r2SCAN meta-GGA gives Y5Ge3 (space group P63/mcm) a bulk modulus of 74 GPa.
r2SCAN meta-GGA predicts that monoclinic Ti$_6$N$_5$ (space group No. 12) has a bulk modulus of 247 GPa.
r2SCAN meta-GGA predicts that rosiaite-type strontium metaantimonate has a bulk modulus of 102 GPa.
r²SCAN+rVV10 predicts that Ca2(O2)F2 (space group C2/m) has a bulk modulus of 98 GPa.
r2SCAN meta-GGA gives Zn2GeS4 (space group I-42m) a bulk modulus of 48 GPa.
r2SCAN meta-GGA gives hexagonal molybdenum mononitride (MoN) (space group No. 194) a bulk modulus of 372 GPa. In experiments on MoN (hexagonal delta, P63mc), the bulk modulus is 335 GPa (powder, synchrotron XRD in diamond-anvil cell).
r2SCAN meta-GGA predicts that hexagonal CaTaB$_4$ (space group No. 191) has a bulk modulus of 200 GPa.
r2SCAN meta-GGA predicts that orthorhombic zinc germanium nitride has a bulk modulus of 186 GPa.
r2SCAN meta-GGA predicts that PbGa2O4 (space group Ama2) has a bulk modulus of 67 GPa.
r2SCAN meta-GGA gives rhombohedral Ti$_5$Zn$_2$C$_3$ (space group No. 166) a bulk modulus of 145 GPa.
r²SCAN+D4 gives rhombohedral Bi$_2$TeS$_2$ (space group No. 160) a bulk modulus of 32 GPa.
r2SCAN meta-GGA gives rhombohedral Ba$_3$La$_4$O$_9$ (space group No. 146) a bulk modulus of 94 GPa.
r2SCAN meta-GGA gives rhombohedral ZrTaC$_2$ (space group No. 166) a bulk modulus of 284 GPa.
r2SCAN meta-GGA predicts that orthorhombic TiTaSi (space group No. 69) has a bulk modulus of 189 GPa.
r2SCAN meta-GGA predicts that tetragonal ZrNb$_2$Al$_4$ (space group No. 139) has a bulk modulus of 137 GPa.
r2SCAN meta-GGA predicts that 2H-CuScO2 (space group P63/mmc) has a bulk modulus of 150 GPa.
DFT (PBEsol) gives As$_{2}$Pd$_{2}$Pr (space group I4/mmm, tetragonal) a bulk modulus of 119 GPa.
r2SCAN meta-GGA predicts that LiCu2Sn (space group P63/mmc) has a bulk modulus of 86 GPa.
r2SCAN meta-GGA gives ScIr3B (space group Pm-3m) a bulk modulus of 257 GPa.
r2SCAN meta-GGA predicts that C54-titanium disilicide has a bulk modulus of 149 GPa. Experiment gives TiSi2 (Fddd) a bulk modulus of 148.9 GPa (single crystal, Hill average of Nakamura's measured elastic constants).
r2SCAN meta-GGA predicts that tetragonal gadolinium molybdate (Gd$_2$Mo$_3$O$_{12}$) (space group No. 113) has a bulk modulus of 62 GPa.
r²SCAN+rVV10 predicts that monoclinic CaI$_2$·2H$_2$O (space group No. 12) has a bulk modulus of 15 GPa.
r2SCAN meta-GGA gives orthorhombic cobalt digermanide (CoGe$_2$) (space group No. 64) a bulk modulus of 145 GPa.
r2SCAN meta-GGA predicts that MgGaAlTe4 (space group I-4) has a bulk modulus of 30 GPa.
r2SCAN meta-GGA predicts that weberite-type Y$_3$TaO$_7$ (space group No. 20) has a bulk modulus of 148 GPa.
r²SCAN+rVV10 predicts that La2SnTe (space group C2/c) has a bulk modulus of 52 GPa.
r2SCAN meta-GGA predicts that orthorhombic Mg$_2$TaN$_3$ (space group No. 36) has a bulk modulus of 130 GPa.
r2SCAN meta-GGA predicts that Ni2MnTe3 (space group P21/m) has a bulk modulus of 21 GPa.
r2SCAN meta-GGA gives Na7Al3O8 (space group P-1) a bulk modulus of 68 GPa.
r2SCAN meta-GGA predicts that cubic Er$_3$AlC (space group No. 221) has a bulk modulus of 90 GPa.
r2SCAN meta-GGA gives rhombohedral Y$_4$Rh$_9$Si$_5$ (space group No. 166) a bulk modulus of 176 GPa.
r2SCAN meta-GGA predicts that tetragonal Li$_2$SrZn$_4$ (space group No. 139) has a bulk modulus of 40 GPa.